Simulation summary

cubic NbRu2Ga (Fm-3m), on the lattice of VRu2Ga by r2SCAN meta-GGA (remark: without LO-TO splitting) → maximum zone-center phonon frequency (no LO-TO splitting) 280 cm⁻¹
rhombohedral BaPtF (R-3m) by DFT (PBEsol) → incompressibility 79 GPa
rhombohedral Al2PSb (R3m), on the lattice of Ga2PSb by DFT (PBEsol) → calculated smallest direct gap 0.533 eV
triclinic GaPO2Se2 (P1) by HSE06 hybrid DFT → calculated smallest direct gap 3.850 eV
calcium metagermanate perovskite (Pnma), -0.75% biaxial strain in the (100) plane by GW (G0W0@HSE06) → calculated smallest direct gap 5.221 eV
monoclinic LaNbO4 (lanthanum orthoniobate) (P2/c) by r2SCAN meta-GGA → calculated electronic band gap 3.85 eV; vs measured: LaNbO4 (C2/c): optical gap = 4.35 eV (from a fit that allows for excitons, at an unstated temperature, by diffuse reflectance, on a powder)
rhombohedral BeZnTe2 (R3m), -1.2% biaxial strain in the (0001) plane by PBEsol+D3(BJ) → E_strained − E_unstrained 2.997 meV atom⁻¹, mean in-plane stress σ∥ (positive = tensile) -1.543 GPa
hexagonal Ta2NiAl3 (P63/mmc) by DFT (PBEsol) → frequency of the lowest Γ-point optical mode (negative values denote imaginary frequencies) 113.2 cm⁻¹, ρab (phonon-limited, 300 K) 31.86 micro-ohm cm, c-axis ρe-ph at 300 K 8.667 micro-ohm cm, electron-phonon coupling constant λ 0.129, mean free path le of conduction electrons at 300 K 15.03 nm
monoclinic Cu2HfSe3 (C2/m) by r2SCAN meta-GGA → a-axis length 19.15 Å, lattice constant b 3.856 Å, lattice constant c 6.839 Å, density 7.187 g cm⁻³, average nearest-neighbor distance 2.437 Å, β angle of the conventional unit cell 96.83 deg
Nb4Pd (C2/m) by MACE-MPA-0 (machine-learned potential) → incompressibility 192 GPa
cubic ZrPtNi4 (F-43m), at 2.5 GPa by EAM (force field) → atomic volume 12.5 Å³ per atom
cubic CdHe2TiF6 (Fm-3m) by DFT (PBEsol) → static dielectric constant κ 6.8